TiIrCuAl (F-43m) was studied in PET-OMAD-S (machine-learned potential), where its E_form equals -0.66 eV per atom.
The neutral tellurium vacancy (site 3 of 4) in Zn₂SeTe (#156) (48-atom cell, from the pure elements) was studied in GGA-PBEsol, where its energy of formation equals 2.97 eV.
Within LDA, TiGe₂O₆ (#21) is found to have a maximum zone-centre vibrational frequency of the computational cell of 1019 1/cm.
Within WC, Fe3Al2Si3 (P-1) is found to have a calculated largest Eg near the Fermi energy of 0.242 eV and a calculated ε(lowest unoccupied) − ε(highest occupied) of 0.242 eV. Experiment gives it a band gap of 0.18 eV (polycrystal, Arrhenius plot of resistivity).